Computed values

monoclinic ordered Sn$_{0.5}$Si$_{0.5}$O$_2$ [No. 5], at 12 gigapascals by HSE06@PBE => computed minimum direct band gap 3.690 eV
half-Heusler TiPtGe by HSE06 hybrid DFT => computed minimum direct band gap 2.591 eV
orthorhombic ordered Cd$_{0.75}$Mg$_{0.25}$S [No. 65] by HSE06@PBE => computed minimum direct band gap 1.100 eV
wurtzite InP [P63mc], +2% biaxial strain in the (0001) plane, other dimensions held by DFT (PBEsol) => computed minimum direct band gap 0.489 eV [expt.: InP (P63mc): band gap 1.42 eV (nanostructure, 300 K, photoluminescence)]
tetragonal BaAl$_2$HfO$_6$ [No. 123], at 20 gigapascals by DFT (PBE) => computed minimum direct band gap 2.683 eV
tetragonal Ga$_2$AlPAs$_2$ [No. 119], +2% (001) biaxial strain by DFT (PBE) => computed minimum direct band gap 0.806 eV
monoclinic ordered Mg$_{0.125}$Zn$_{0.875}$Te [No. 6] by PBE+D3(BJ) => computed minimum direct band gap 1.355 eV
NaBr [Pm-3m] by HSE06@PBE => computed minimum direct band gap 4.548 eV [expt.: NaBr (Fm-3m): band gap 7.7 eV (single crystal)]